At the LMBJ level, MgCdZn4O6 (P3) ((0001) plane strained biaxially by -1.5%) shows a computed lowest direct band-gap energy E_dir of 2.822 eV. According to N12, YCrRh6 (P4/mmm) (remark: doubtful: it includes the strain energy of another functional's geometry) has a formation energy of -0.27 eV atom⁻¹. In experiments on Li (P63/mmc), the volume is 21.34 Å³/atom (78 K, diffraction). At the DFT-HSE06 level, hcp lithium metal (P6_3/mmc) shows an atomic volume of 20.7 Å^3/atom. At the MACE-MPA-0 (machine-learned potential) level, BeLi2GeSe4 (Ama2) (remark: doubtful: it relaxed to a cell whose proportions differ from the given one's by over 8%) shows a Hill shear modulus of 8.42 GPa, a polycrystalline Young's modulus (Hill) of 21.97 GPa, a Poisson's ratio (Hill) of 0.304, a longitudinal sound velocity v_l (polycrystalline) of 2.880 km/s, a polycrystalline transverse sound velocity of 1.528 km/s and an elastic Debye temperature θ_D of 177.1 K. According to DFT-HSE06, Ti4CuNi (P4/mmm) has a wavenumber of the lowest-lying optical phonon at the Brillouin zone centre (negative if imaginary) of 107.5 cm⁻¹. At the DFT-PBEsol level, YbMnIn5 (P4/mmm) (remark: 4f moments left out) shows a largest atomic spin magnetic moment of 3.013 μB. At the DFT-PBEsol level, Ba3SnTe4 (Pmm2) shows a polycrystalline transverse sound velocity of 1.683 km/s and an elastic Debye temperature θ_D of 163.5 K. At the PET-OMat-S (machine-learned potential) level, Hf2ReRh (P4/mmm) shows a Hill shear modulus of 84.10 GPa, a polycrystalline Young's modulus (Hill) of 219.8 GPa, an elastic constant C11 of 309.4 GPa, an elastic constant C12 of 147.6 GPa, an elastic constant C13 of 116.4 GPa and an elastic constant C33 of 324.5 GPa. At the DFT-HSE06 level, YTeF (P6_3/mmc) (+2.4% uniaxial deformation along [11-20]) shows a computed lowest direct band-gap energy E_dir of 1.746 eV, a strain-induced change in total energy of 2.835 meV atom⁻¹ and a uniaxial normal stress (compression negative) of 1.577 GPa. According to DFT-r2SCAN, Ti6CoGa2 (P-62m) has a computed bandgap energy of 0.00 eV. At the DFT-PBEsol level, PbGe4SiN8 (I-4) (+1.6% uniaxial deformation along [001]) shows a strain-induced change in total energy of 1.098 meV atom⁻¹ and a uniaxial normal stress (compression negative) of 2.010 GPa. At the DFT-PBEsol level, Mg3Ni2PdGa3 (P-6) (-1% uniaxial deformation along [11-20]) shows an atomic volume of 14.8 Å^3/atom.